CrIr₅ [P-62m, #189] by PET-OMat-S (machine-learned potential) -> bulk modulus B 329 GPa
Mg₂SnSiN₄ [I-4, #82], under uniaxial strain of +2% in the [001] direction by DFT (PBEsol) -> avg. transverse strain ε_T -0.781 %
Sn6CuTe2 [P-62m] by DFT (PBEsol) -> cell volume per atom 26 A^3/atom
1T-titanium disulfide, under uniaxial strain of +1% in the [0001] direction by r2SCAN+D3(BJ) -> avg. transverse strain ε_T -0.081 %
chalcopyrite silver aluminum selenide [I-42d, #122], under uniaxial strain of -1.6% in the [110] direction by DFT (r2SCAN) -> strong-absorption onset (α = 10 μm⁻¹) 3.290 eV, reflectance R at λ = 589 nm 21.83 %, index of refraction at 589 nm 2.749, imaginary refractive index (589 nm) 0.109, index of refraction at 193 nm 2.502, imaginary refractive index (193 nm) 1.587; vs measured: unstrained AgAlSe2 (chalcopyrite, I-42d): refractive index = 2.47
orthorhombic indium monosulfide [Pnnm, #58] by DFT (r2SCAN) -> average electron effective mass 0.35 m_e; vs measured: electron mass = 0.4 m_e (orthorhombic)
Zr₂CrMnCo₂ [Cmcm, #63], (100) plane strained biaxially by +3% by hybrid DFT (HSE06) (remark: doubtful: it relaxed to a cell whose proportions differ from the given one's by over 8%) -> total magnetic moment per atom 1.5 μB/atom
wurtzite MgS [P63mc], started as wurtzite by DFT (r2SCAN) (remark: doubtful: two programs disagree under PBEsol; without LO-TO splitting) -> top zone-centre optical mode 340 cm-1; vs measured: MgS (Fm-3m): highest zone-centre phonon = 240 cm⁻¹ (infrared spectroscopy)
rocksalt gallium telluride, under uniaxial strain of -0.5% in the [110] direction by LAK -> cell volume per atom 27 A^3/atom; vs measured: unstrained GaTe (C2/m): volume = 29.94 Å³/atom (diffraction)
LiLuTe₂ [R-3m, #166] by hybrid DFT (HSE06) -> cell length a 4.273 Å, length of lattice vector c 21.05 Å, crystal density 6.544 g cm⁻³, mean nearest-neighbour distance 3.025 Å
Y2ScAlO6 [R-3] by DFT (PBEsol) -> formation enthalpy -3.5 eV atom⁻¹
BaSrY₂O₅ [P-1, #2], ε_biax = +1.5% in the (001) plane, all other strains zero by hybrid DFT (HSE06) -> theoretical electronic band gap 4.6 eV